DFT results

α-Ti in P63/mmc / DFT (PBEsol) / basal-plane ρe-ph at room temperature: 52.70 μΩ cm / phonon-limited resistivity along the c axis at room temperature: 50.58 μΩ cm / λe-ph: 0.651 / electron mean free path at room temperature: 2.528 nm; vs expt.: resistivity 45.35 μΩ cm (α, hexagonal close-packed, single crystal, in the basal plane, 298 K), resistivity 48 μΩ cm (hexagonal, single crystal, along c, 298 K), electron–phonon coupling constant 0.38 (empirical, from tunnelling, Tc and specific heat)
boron nitride in F-43m, -1.5% (001) biaxial strain / SevenNet-0+D3(BJ) (machine-learned potential) / volume: 5.7 Å^3/atom; vs expt.: unstrained BN (F-43m): volume 5.91 Å³/atom (diffraction)
B2AsSb in P-4m2 / DFT (PBEsol) / lattice parameter along the a axis: 3.535 Å / unit cell dimension c: 5.022 Å / crystal density: 5.777 g/cm3 / ⟨dNN⟩: 2.140 Å / d_min(Sb–first shell): 2.228 Å / maximum first-shell bond length around antimony: 2.228 Å
TaSiC2 in R-3m / DFT (PBE) (remark: doubtful: it includes the strain energy of another functional's geometry) / formation enthalpy: 0.13 eV/atom
rock-salt CaO in Fm-3m, at 12 GPa / DFT-LDA / K0: 181 GPa; vs expt.: CaO (rock salt, Fm-3m) at ambient pressure: bulk modulus 112.5 GPa (298 K, adiabatic, from single-crystal elastic constants, ultrasonic pulse)
3C-SiC in F-43m, +3% biaxial strain in the (110) plane / GFN1-xTB (tight binding) / direction-averaged hole mass mh (harmonic mean): 0.754 m_e / energy relative to the unstrained structure: 28.02 meV per atom / ⟨σ∥⟩ (tension positive): 12.72 GPa; vs expt.: unstrained SiC (3C, F-43m): hole mass 0.45 m_e
ordered Sc0.5Ga0.5N in P3m1 / DFT (PBE) / calculated band-gap energy: 2.01 eV
cubic Laves phase LaPt2 / r2SCAN meta-GGA / electron-phonon resistivity at 300 K: 27.1 μΩ cm
InAl2P3 in P3m1, lattice parameters set to GaAl2P3 values / HSE06@PBE / calculated minimum direct band gap: 3.063 eV
zinc-blende ZnS in F-43m, at 3 GPa / PBE0@PBE / calculated minimum direct band gap: 4.331 eV; vs expt.: ZnS (cubic, F-43m) at ambient pressure: band gap 3.8 eV (single crystal)
Al2TaRu3 in P4/mmm / r2SCAN meta-GGA (remark: without LO-TO splitting) / highest Γ-point phonon frequency: 383 cm-1
ordered Ge0.5Si0.5C in P-6m2, [1-100] axis strained by -3%, remaining dimensions unchanged / r2SCAN+D3(BJ) / direction-averaged hole mass mh (harmonic mean): 0.547 m_e / energy relative to the unstrained structure: 22.91 meV per atom / uniaxial stress (+ tensile, − compressive): -16.15 GPa
MgZn2S3 in I-4m2 / HSE06@PBE / calculated band-gap energy: 3.66 eV
MgCd2Te3 in P3m1 / PW91 / formation enthalpy: -0.54 eV/atom
potassium lanthanum sulfide in R-3m, +4.5% (0001) biaxial strain, out-of-plane dimension fixed / r2SCAN meta-GGA / calculated band-gap energy: 3.19 eV; vs expt.: KLaS2 (R-3m): optical gap 3.82 eV (at room temperature, from the photoluminescence excitation spectrum, on a lightly Eu-doped single crystal)
YGa2 in P6/mmm / DFT-LDA / average DOS within approximately ±0.2 eV of the Fermi level: 0.436 states/eV per atom / Fermi velocity averaged over the Fermi surface: 6.051 10⁵ m/s
L12 LaPd3 in Pm-3m / r2SCAN meta-GGA / average DOS within approximately ±0.2 eV of the Fermi level: 0.227 states/eV per atom / Fermi velocity averaged over the Fermi surface: 7.865 10⁵ m/s
β1-Cu3Al, P = 20 GPa / DFT (PBE) / average DOS within approximately ±0.2 eV of the Fermi level: 0.256 states/eV per atom / Fermi velocity averaged over the Fermi surface: 11.94 10⁵ m/s
calcite lutetium borate in R-3c / DFT (PBEsol) / lattice parameter along the a axis: 4.921 Å / unit cell dimension c: 16.08 Å / crystal density: 6.908 g/cm3 / ⟨dNN⟩: 1.553 Å; vs expt.: a = 4.914, c = 16.21 Å (powder diffraction); LuBO3 (phase not stated): density 6.9 g/cm³
Mg2Cd in Cmcm / DFT (PBE) / average DOS within approximately ±0.4 eV of the Fermi level: 0.307 states/eV per atom / ΔH_mix from the P63/mmc end members Cd and Mg: -80.74 meV per atom
titanium monosulfide in P6_3/mmc / r2SCAN meta-GGA / average DOS within approximately ±0.2 eV of the Fermi level: 0.629 states/eV per atom / Fermi velocity averaged over the Fermi surface: 2.706 10⁵ m/s
rock-salt titanium carbide / r2SCAN meta-GGA / electron-phonon resistivity at 300 K: 11.8 μΩ cm; vs expt.: resistivity 60 μΩ cm (face centered cubic, 293 K)
1T-palladium ditelluride, +1.6% (0001) biaxial strain / DFT (PBEsol) / average DOS within approximately ±0.2 eV of the Fermi level: 0.473 states/eV per atom / Fermi velocity averaged over the Fermi surface: 6.842 10⁵ m/s / orientationally averaged unscreened plasma frequency: 5.742 eV / intraband plasma frequency ωp (E ∥ ab): 5.989 eV / Drude plasma energy ħω_p along the c axis: 5.214 eV / mean ρ0 × λ over crystal directions: 12.39 10⁻¹⁶ Ω m²; vs expt.: PdTe2 (P-3m1): plasma energy 4.5 eV (roughly, in the basal plane, at a low temperature, from the optical conductivity's spectral weight, on a single crystal); unstrained PdTe2 (P-3m1): plasma energy 4.5 eV (in the basal plane, 10 K, infrared reflectivity)
MgZnO2 in P-6m2, +2% biaxial strain in the (0001) plane / DFT-LDA / volume: 11.0 Å^3/atom